AlAs2CuP2 (C2) by B3PW91 → calculated smallest valence-to-conduction band gap at the same k-point 2.273 eV
Al2GaInN4 (P-6m2), under 2 GPa pressure by HSE06@PBE → calculated smallest valence-to-conduction band gap at the same k-point 2.986 eV
SiO2 (I41/amd) by SCAN → calculated smallest valence-to-conduction band gap at the same k-point 7.710 eV; vs observed: SiO2 (P42/mnm): optical gap = 8.75 eV (single crystal, 290 K, optical absorption threshold)
bismuth oxyselenide (Bi2O2Se) (I4/mmm) by PBEsol → calculated smallest valence-to-conduction band gap at the same k-point 1.459 eV